{"compound": "TaVO5", "space_group": "P21/m", "system": "(010) surface, 3.7 Å film", "method": "GGA-PBE", "γ_surf [J m-2]": 0.44}
{"compound": "(110) B3 beryllium telluride surface", "system": "17.8 Å thick", "method": "HSE06@PBE", "calculated min. direct gap [eV]": 2.756, "experimental value": "bulk BeTe (F-43m): smallest direct gap 4.2 eV"}
{"compound": "LiScSe2", "space_group": "R3m", "method": "HSE", "calculated energy band gap [eV]": 2.62}
{"compound": "Pt2Al3", "space_group": "P-3m1", "method": "GGA-PBE", "formation enthalpy [eV per atom]": -0.98, "experimental value": "formation enthalpy -475 kJ/mol (quoted from the de Boer and Pretorius compilations)"}
{"compound": "ordered Sn0.75Ge0.25SSe", "space_group": "P3m1", "system": "atomically thin sheet, 1 ML", "method": "PBE+D3(BJ)", "remark": "doubtful", "electron affinity [eV]": 5.62}
{"compound": "(110) MgAg surface", "space_group": "Pm-3m", "system": "6.9 Å thick", "method": "revPBE", "vacuum work function [eV]": 3.54}
{"compound": "BeGeAsP", "space_group": "I212121", "method": "mBJ", "mh* (harmonic average over directions) [mₑ]": 0.257}
{"compound": "GeS2 (germanium(IV) sulfide)", "space_group": "P42/nmc", "method": "PET-MAD-S 1.6+D3(BJ) (machine-learned potential)", "mean atomic volume [Å^3/atom]": 22.4, "experimental value": "GeS2 (I-42d): volume 22.88 Å³/atom (diffraction)"}